First-principles data

Task: estimate the rev-vdW-DF2 result for orthorhombic In2S2Se in Immm (remark: doubtful: the gap is so narrow that the bands may be inverted).
Answer: directionally averaged hole effective mass (harmonic mean) 1.051 m0

Task: estimate the hybrid DFT (HSE06) result for monoclinic Cd2MgHg2ZnS6 in Cm (-1% isotropic strain within the (001) plane).
Answer: theoretical band gap 1.85 eV

Task: estimate the DFT (r2SCAN) result for hexagonal Zr6Ge2Al in P-62m.
Answer: phonon-limited in-plane resistivity ρab at 300 K 168.4 μΩ-cm, phonon-induced electrical resistivity in the c direction at 300 K 52.21 μΩ-cm, electron-phonon coupling strength λ 0.730 and 300 K electron mean free path 2.209 nm

Task: estimate the DFT (r2SCAN) result for tetragonal BaCa4Cd in P4/mmm (+3% biaxial strain parallel to (001), zero out-of-plane strain).
Answer: mean nearest-neighbour distance 3.718 Å, smallest first-neighbour distance of cadmium 3.408 Å and longest Cd bond length in the first coordination shell 3.408 Å

Q: What does DFT (PBEsol) give for rhombohedral KNa2Cu3P2 in R-3m?
A: The c13 is 24.90 GPa, the c33 is 64.07 GPa, the c44 is 29.87 GPa, the νH is 0.239, the longitudinal acoustic velocity (polycrystalline average) is 4.399 km s⁻¹ and the transverse wave speed cT in a polycrystalline solid is 2.575 km s⁻¹.

Q: What does DFT (r2SCAN) give for hexagonal AlCu in P6/mmm (uniaxial strain ∥ [1-100]: +2.4%)?
A: The volume per atom is 15.0 A^3/atom.
Experimentally, unstrained AlCu (C2/m) has a volume of 14.03 Å³/atom (diffraction).

Q: What does DFT (PBEsol) give for hexagonal Zr3Bi in P63/mmc?
A: The volume per atom is 22.2 A^3/atom.

Q: What does hybrid DFT (HSE06) give for monoclinic Sb2SO6 in C2/c (-1.5% isotropic strain within the (010) plane)?
A: The theoretical band gap is 4.32 eV.

Q: What does hybrid DFT (HSE06) give for cubic YScAl4 in F-43m?
A: The theoretical band gap is 0.00 eV.

Q: What does DFT (r2SCAN) give for cubic Pd2AgZn in Fm-3m (under an applied pressure of 16 GPa)?
A: The theoretical band gap is 0.00 eV.

Task: estimate the DFT (PBEsol) result for ZrNbW2N4 in Pmm2.
Answer: bulk elastic modulus 349 GPa

Q: What does DFT (PBEsol) give for rhombohedral BaLiCuSi in R3m (using the BaPdCuSi cell parameters)?
A: The DOS near EF (about ±0.2 eV) is 0.436 states/eV per atom, the mean magnitude of the group velocity on the Fermi surface is 4.510 10⁵ m/s, the direction-averaged Drude plasma frequency is 3.606 eV, the ωp (basal plane) is 4.059 eV, the bare c-axis plasma frequency ωp,c is 2.458 eV and the mean ρ0 × λ over crystal directions is 20.24 10⁻¹⁶ Ω m².